Calculated properties

| Crystal | Symmetry | System | Method | Remark | Result | experiment |
|---|---|---|---|---|---|---|
| Sn3O4 | P21/c, monoclinic | - | rVV10 | - | calculated largest spacing between adjacent energy levels near the Fermi level 2.075 eV; calculated energy of the lowest unoccupied state relative to the highest occupied state 2.075 eV | Sn3O4 (P21/c): band gap = 2.61 eV (nanostructure, diffuse reflectance) |
| NiAs-type BaO | P63/mmc | Ti substituting for Ba, 1 in 18 | HISS | - | calculated largest spacing between adjacent energy levels near the Fermi level 3.025 eV; calculated energy of the lowest unoccupied state relative to the highest occupied state 1.492 eV | undoped BaO (Fm-3m): band gap = 4.2 eV (single crystal) |
| BiLi6KO6 | R-3m, rhombohedral | neutral V(Li) center, calculated in a cell of 28 atoms | HSE | - | calculated largest spacing between adjacent energy levels near the Fermi level 2.802 eV; calculated energy of the lowest unoccupied state relative to the highest occupied state 0.000 eV; cell spin magnetic moment 1 Bohr magnetons; largest atomic spin magnetic moment 0.123 Bohr magnetons | - |
| Ni5Mg3O8 | R-3m, rhombohedral | - | r²SCAN | not the ground state | calculated largest spacing between adjacent energy levels near the Fermi level 1.252 eV; calculated energy of the lowest unoccupied state relative to the highest occupied state 1.252 eV | - |
| ZnHgSSe | Pm, monoclinic | Ga(Zn) center (site 1 of 3), 1 out of 6 | HSE | - | calculated largest spacing between adjacent energy levels near the Fermi level 0.636 eV; calculated energy of the lowest unoccupied state relative to the highest occupied state 0.000 eV | - |
| scheelite-type MoBaO4 | I41/a, tetragonal | - | GGA-PBEsol | - | calculated largest spacing between adjacent energy levels near the Fermi level 4.019 eV; calculated energy of the lowest unoccupied state relative to the highest occupied state 4.019 eV | optical gap = 4.43 eV (at an unstated temperature, by optical absorption, on a single crystal) |
| SrLi4As2 | R-3m, rhombohedral | S(As) center, 1 out of 14 | HSE | - | calculated largest spacing between adjacent energy levels near the Fermi level 1.475 eV; calculated energy of the lowest unoccupied state relative to the highest occupied state 0.000 eV | - |
| Ga2In3As3Sb2 | F222, orthorhombic | - | HSE12 | - | calculated largest spacing between adjacent energy levels near the Fermi level 0.510 eV; calculated energy of the lowest unoccupied state relative to the highest occupied state 0.510 eV | - |
| Ta2Cr2O11 | R-3m | S substituting for O (site 3 of 3), 1 in 22 | DSH | - | calculated largest spacing between adjacent energy levels near the Fermi level 2.758 eV; calculated energy of the lowest unoccupied state relative to the highest occupied state 2.758 eV | - |
| chalcopyrite InCuS2 | - | I(S) center, 1 out of 16 | HSE | - | calculated largest spacing between adjacent energy levels near the Fermi level 0.893 eV; calculated energy of the lowest unoccupied state relative to the highest occupied state 0.000 eV | undoped InCuS2 (I-42d): band gap = 1.5 eV (optical absorption and thermoreflectance) |
| SnSrNa2I6 | R3, rhombohedral | - | HSE | - | calculated largest spacing between adjacent energy levels near the Fermi level 3.750 eV; calculated energy of the lowest unoccupied state relative to the highest occupied state 3.750 eV | - |
| ordered Mg0.5Cd0.5Se | Pmc21, orthorhombic | neutral V(Se) center (site 1 of 2), calculated in a cell of 32 atoms | HSE | - | calculated largest spacing between adjacent energy levels near the Fermi level 2.568 eV; calculated energy of the lowest unoccupied state relative to the highest occupied state 2.568 eV | - |
| PtK2Br4 | P4/mmm, tetragonal | Te(Br) center, 1 out of 16 | HSE | - | calculated largest spacing between adjacent energy levels near the Fermi level 1.157 eV; calculated energy of the lowest unoccupied state relative to the highest occupied state 1.157 eV; cell spin magnetic moment 1 Bohr magnetons | - |
| AgAuS4 | P2/c, monoclinic | Se(S) center (site 1 of 2), 1 out of 16 | optB88-vdW | - | calculated largest spacing between adjacent energy levels near the Fermi level 0.359 eV; calculated energy of the lowest unoccupied state relative to the highest occupied state 0.359 eV | - |
| V2K4O7 | C2/m, monoclinic | Se(O) center (site 1 of 3), doped with 14.3% selenium | TASK | - | calculated largest spacing between adjacent energy levels near the Fermi level 3.402 eV; calculated energy of the lowest unoccupied state relative to the highest occupied state 3.402 eV | - |
| double perovskite NbCoSr2O6 | Fm-3m, cubic | - | OFR2 | - | calculated largest spacing between adjacent energy levels near the Fermi level 1.075 eV; calculated energy of the lowest unoccupied state relative to the highest occupied state 1.075 eV | - |
| Rh2MnS4 | I41/amd, tetragonal | Pd(Rh) center, 1 out of 8 | GGA-PBEsol | - | calculated largest spacing between adjacent energy levels near the Fermi level 0.278 eV; calculated energy of the lowest unoccupied state relative to the highest occupied state 0.000 eV | - |
| NiTcBr6 | P-31m | neutral Br interstitial, 24-atom cell | HSE | doubtful: a hybrid seldom loses a moment, so this one has probably kept a false state from its start | calculated largest spacing between adjacent energy levels near the Fermi level 0.931 eV; cell spin magnetic moment 0.000 Bohr magnetons; largest atomic spin magnetic moment 1.898 Bohr magnetons | - |
| PtLi2H6 | Fm-3m, cubic | Bi(Pt) center, 1 out of 8 | r²SCAN+rVV10 | - | calculated largest spacing between adjacent energy levels near the Fermi level 1.177 eV; calculated energy of the lowest unoccupied state relative to the highest occupied state 0.000 eV | - |
| LiNbO3-type MgTiO3 | R3c | Bi substituting for Ti, 1 in 8 | GGA-PBEsol | doubtful | calculated largest spacing between adjacent energy levels near the Fermi level 1.523 eV | undoped MgTiO3 (R-3): band gap = 3.7 eV (298 K) |
| MnCaBaTe3 | Cmcm, orthorhombic | Sb(Te) center (6-fold site), 1 out of 18 | HSE | not the ground state | calculated largest spacing between adjacent energy levels near the Fermi level 1.333 eV; cell spin magnetic moment 29 Bohr magnetons; largest atomic spin magnetic moment 4.432 Bohr magnetons | - |
| C54 Al2Ru | - | - | HSE | - | calculated largest spacing between adjacent energy levels near the Fermi level 0.608 eV; calculated energy of the lowest unoccupied state relative to the highest occupied state 0.608 eV | band gap = 0.3 eV (polycrystal, 95% dense, Arrhenius fit of resistivity above 500 K) |
| In4GaP4As | I-4m2 | - | DD-RSH-CAM | - | calculated largest spacing between adjacent energy levels near the Fermi level 1.179 eV; calculated energy of the lowest unoccupied state relative to the highest occupied state 1.179 eV | - |
| wurtzite GaP | P63mc, hexagonal | Br(P) center, 1 out of 18 | HSE | - | calculated largest spacing between adjacent energy levels near the Fermi level 1.685 eV; calculated energy of the lowest unoccupied state relative to the highest occupied state 0.000 eV | GaP (P63mc): band gap = 2.19 eV (nanostructure, film, 10 K, photoluminescence excitation) |